Computed values

r²SCAN+rVV10 gives cubic Ni7Ge (Fm-3m, no. 225) (+1.2% biaxial strain in the (001) plane) a volume of 10.8 A^3/atom.

DFT (PBEsol) gives tetragonal ZnRu2V (P4/mmm, no. 123) a volume of 13.1 A^3/atom.

DFT (PBEsol) gives trigonal Zn2LaBaGe2 (P-3m1, no. 164) a volume of 24.4 A^3/atom.

DFT (r2SCAN) predicts that WRu3N4 (Pmm2) has a volume of 10.2 A^3/atom.

DFT (PBEsol) predicts that monoclinic Au5AgS2F4 (C2/m, no. 12) has a volume of 16.8 A^3/atom.

DFT (r2SCAN) gives trigonal PbZr2Ba3O9 (P-3m1, no. 164) (-2.25% biaxial strain in the (0001) plane) a volume of 14.7 A^3/atom.

r²SCAN+rVV10 gives HfMnCoGe (F-43m) a volume of 13.1 A^3/atom.

PBEsol+D3 gives tetragonal HgNa2O2 (I4/mmm, no. 139) (-0.5% uniaxial strain along [100]) a volume of 14.6 A^3/atom. Experimentally, unstrained HgNa2O2 (I4/mmm) has a volume of 15.49 Å³/atom (diffraction).

DFT (r2SCAN) gives TaNb3Co4Ge4 (P-43m) a volume of 15.2 A^3/atom.

DFT (PBEsol) predicts that Mg4SnSiO8 (P3m1) has a volume of 11.3 A^3/atom.

HISS predicts that MgYScAu2 (I-4m2) has a volume of 22.4 A^3/atom.

DFT (r2SCAN) predicts that InCl (Cmcm) has a volume of 29.5 A^3/atom. When InCl (P213) is measured, the volume is 29.56 Å³/atom (diffraction).

N12 gives orthorhombic V6PbBa2O18 (C222, no. 21) a volume of 15.3 A^3/atom.

r²SCAN+D3(BJ) predicts that Cu (+0.5% biaxial strain in the (110) plane) has a volume of 11.2 A^3/atom. As measured, unstrained Cu (Fm-3m) has a volume of 11.81 Å³/atom (diffraction).

DFT (r2SCAN) predicts that trigonal CdMg2O3 (P-3m1, no. 164) (at 2 GPa) has a volume of 10.4 A^3/atom.

PET-OMat-S (machine-learned potential) predicts that orthorhombic CuIr2Y2 (Immm, no. 71) has a volume of 19.7 A^3/atom.

DFT (PBEsol) predicts that rhombohedral LaBN2 (R-3m, no. 166) (-0.75% biaxial strain in the (10-10) plane) has a volume of 16.3 A^3/atom. Measurements on unstrained LaBN2 (P-1) find a volume of 12.64 Å³/atom (diffraction).

DFT (r2SCAN) gives tetragonal Ag3TaTi4 (P4/mmm, no. 123) a volume of 17.1 A^3/atom.

optB88-vdW predicts that tetragonal BiYO2I2 (P4mm, no. 99) has a volume of 24.8 A^3/atom.

DFT (PBEsol) gives trigonal Ga2Li2ScCa (P-3m1, no. 164) (+4.5% biaxial strain in the (0001) plane) a volume of 21.5 A^3/atom.

MS0 predicts that orthorhombic SnCu2S3 (Cmc21, no. 36) has a volume of 20.1 A^3/atom. As measured, SnCu2S3 (Cc) has a volume of 20.11 Å³/atom (diffraction).

DFT (PBEsol) predicts that hexagonal ZnLuMg (P-62m, no. 189) has a volume of 20.8 A^3/atom.

SevenNet-0 (machine-learned potential) gives Sr2InO3F (P4/nmm) a volume of 16.3 A^3/atom.

DFT (r2SCAN) gives LiZrPtGa (F-43m) a volume of 15.7 A^3/atom.

DFT (r2SCAN) predicts that monoclinic PbCaS2 (C2/m, no. 12) has a volume of 25.1 A^3/atom.

DFT (r2SCAN) gives tetragonal ordered GeS0.5Te0.5 (I-42d, no. 122) a volume of 25.9 A^3/atom.

MACE-MPA-0 (machine-learned potential) predicts that tetragonal Al2CO (P-4m2, no. 115) (+3% biaxial strain in the (001) plane) has a volume of 11.6 A^3/atom.

PET-OMat-S (machine-learned potential) gives Ge3SeTe2 (P3m1) (+1.2% biaxial strain in the (0001) plane) a volume of 27.0 A^3/atom.

hybrid DFT (HSE06) gives bixbyite-type Al2O3 a volume of 8.7 A^3/atom. In the lab, Al2O3 (R-3c) shows a volume of 8.53 Å³/atom (diffraction).

DFT (PBEsol) gives hexagonal AlYMg (P63/mmc, no. 194) a volume of 22.9 A^3/atom.

rVV10 predicts that gamma-InSe (-3% uniaxial strain along [1-100]) has a volume of 30.3 A^3/atom.

DFT (PBEsol) gives Pd a volume of 14.5 A^3/atom. Measurements on Pd (Fm-3m) find a volume of 14.71 Å³/atom (diffraction).